First-principles data

crystal  space group  case  method  result  lab value
monoclinic Pt₂Pd₃RuSi₃  Pm, no. 6  under uniaxial strain of -0.75% in the [100] direction  PET-OMat-S (machine-learned potential)  volume 14.6 Å³/atom  -
Bi₂S₃  -  atomically thin sheet, +3% uniaxial strain along the shortest lattice vector  HSE06@PBE  calculated smallest direct gap 1.984 eV  -
C40 NbSi₂  -  -  PBE  density of states within about 0.2 eV of the Fermi level 0.391 states/eV per atom; shear modulus (Hill average) 141.3 GPa; Young's modulus (Hill average) 334.1 GPa; elastic constant C11 348.0 GPa; elastic constant C12 69.39 GPa; elastic constant C13 77.91 GPa  shear modulus = 153.2 GPa (single crystal, resonant ultrasound spectroscopy), Young's modulus = 362.8 GPa, C11 = 380.2 GPa (single crystal, resonant ultrasound spectroscopy), C12 = 75.9 GPa (single crystal, resonant ultrasound spectroscopy), C13 = 88.3 GPa (single crystal, resonant ultrasound spectroscopy)
orthorhombic ordered Ti₀.₅Hf₀.₅O₂  Cmmm, no. 65  (001) plane strained biaxially by -0.8%  PBEsol  calculated band gap 2.18 eV  Ti0.5Hf0.5O2 (orthorhombic, Pbcn): optical gap = 3.42 eV (film, as deposited, indirect allowed transition, XPS Hf:Ti 0.48:0.52, optical absorption)